Computed values

Compound	Space group	Case	measured	Method	Result
AgZn3InO5	P1	-	-	r²SCAN0	computed minimum vertical band gap 2.428 eV
gamma-PbGe4O9	-	-	-	HSE06	computed minimum vertical band gap 5.401 eV
CdSiP2	I-42d	+1% equibiaxial strain in (100)	unstrained CdSiP2 (chalcopyrite, I-42d): smallest direct gap 2.75 eV (300 K, A, B, C transitions unresolved, electroreflectance)	HSE06	computed minimum vertical band gap 2.080 eV
KTl2TaO4	Cm	-0.5% biaxial strain in the (001) plane	-	DD-RSH-CAM	computed minimum vertical band gap 4.974 eV
HfPt3S6Se2	P3m1	-	-	HSE06+D3(BJ)	computed minimum vertical band gap 1.326 eV; mh* (harmonic average over directions) 0.843 mₑ
MgHgTe2	P-4m2	+0.5% equibiaxial strain in (001)	-	HSE06	computed minimum vertical band gap 1.357 eV; ΔE vs. the undeformed cell 0.221 meV per atom; mean in-plane stress σ∥ (positive = tensile) 0.204 GPa
Na2Li2ZrO4	C2/m	-	-	HSE06	computed minimum vertical band gap 5.066 eV
AgC2N3	Pnma	-	-	AM05	computed minimum vertical band gap 3.667 eV
BeZn2SSe2	Imm2	-	-	HSE06	computed minimum vertical band gap 3.202 eV
hexagonal close-packed Ar	-	pressure: 4 GPa	Ar (Fm-3m) at ambient pressure: band gap 14.2 eV (exciton series limit in absorption and reflection)	r²SCAN+D3(BJ)	computed minimum vertical band gap 10.18 eV
SrHfN2	P4/nmm	-	-	r2SCAN	computed minimum vertical band gap 1.967 eV
LaYO3	P2_1/m	lattice fixed to that of LaScO3	-	PBEsol	computed minimum vertical band gap 3.347 eV
SnFBr	C2/m	at 4 GPa	-	r²SCAN+rVV10	computed minimum vertical band gap 2.174 eV
CaZn2Al2Se6	P1	-	-	HSE06	computed minimum vertical band gap 2.854 eV
B4P3Sb	Amm2	+1.5% uniaxial strain along [100], other dimensions held	-	PBE0	computed minimum vertical band gap 2.041 eV
Pb4CdS5	R-3m	lattice fixed to that of Pb4CdSe5	-	HSE06	computed minimum vertical band gap 1.257 eV